bond-order (force field) run on wurtzite CdSe in #186, -0.8% (112̄0) biaxial strain finished: volume = 27.4 Å³/atom; vs experiment: unstrained CdSe (P63mc): volume = 28.05 Å³/atom (diffraction)
r2SCAN+rVV10 run on TaNbP₂ (tantalum niobium phosphide) in #25 (remark: doubtful) finished: mean Fermi velocity = 3.628 10⁵ m/s
rev-vdW-DF2 run on YLu₃Ni₄Sb₄ (yttrium lutetium nickel antimonide) in #215, pressurized to 9 GPa finished: calculated smallest direct gap = 0.233 eV
GGA-PBE run on ZnSnN2 in R-3m finished: volume = 11.6 Å³/atom
PET-MAD-S 1.6+D3(BJ) (machine-learned potential) run on 1T-HfSe₂ in #164 finished: volume = 25.1 Å³/atom
HSE06@PBE run on CsYCdSe₃ (cesium yttrium cadmium selenide) in #63, under biaxial strain of +2% in the (010) plane, other dimensions fixed finished: calculated smallest direct gap = 2.926 eV; vs experiment: CsYCdSe3 (Cmcm): optical gap = 2.54 eV (for light along the 11.1 Å axis, at an unstated temperature, by optical absorption, on a single crystal)
GGA-PBEsol run on YAlN2 in P4/mmm finished: lowest optical phonon at the zone centre (negative if imaginary) = -308.7 cm⁻¹
SevenNet-0 (machine-learned potential) run on ScGaN₂ (scandium gallium nitride) in #123, pressurized to 3 GPa finished: volume = 10.6 Å³/atom
r2SCAN+rVV10 run on gamma-InSe in #160, +1% (0001) biaxial strain (remark: without LO-TO splitting) finished: top optical phonon = 224 cm-1; vs experiment: unstrained InSe (γ (3R), R3m): highest zone-centre phonon = 225 cm⁻¹ (single crystal, A1 nonpolar mode, Raman scattering)
GGA-PBE run on Ta-Sn compound Ta₃Sn in #194 finished: density of states within about 0.2 eV of the Fermi level = 1.083 states/eV per atom
GGA-PBE run on Cs2InYBrCl5 in I4mm finished: density = 3.115 g/cm³, mean distance to the nearest neighbour = 2.929 Å, lattice constant a = 8.092 Å, lattice constant c = 11.83 Å, mean distance from the Y site to its 6 nearest neighbours = 2.673 Å
GGA-PBEsol run on Ru2NiAl in Fm-3m, at 6 GPa finished: lattice constant a = 5.817 Å, density = 9.710 g/cm³, mean distance to the nearest neighbour = 2.519 Å
r²SCAN run on rock-salt SnP in #225 finished: volume = 21.3 Å³/atom
SevenNet-0 (machine-learned potential) run on hcp Ag in #194 (remark: without LO-TO splitting) finished: top optical phonon = 155 cm-1
GGA-PBE run on BiRuAl₂O₆ (bismuth ruthenium aluminum oxide) in #146 finished: density of states within about 0.2 eV of the Fermi level = 0.448 states/eV per atom, spin polarisation near the Fermi level = -97.73 %, largest spin moment on one atom = 0.573 μB
MACE-MPA-0 (machine-learned potential) run on SiGe₇ in #215, under biaxial strain of +2% in the (110) plane, other dimensions fixed finished: energy relative to the unstrained cell = 9.819 meV/atom, mean in-plane stress, positive in tension = 3.241 GPa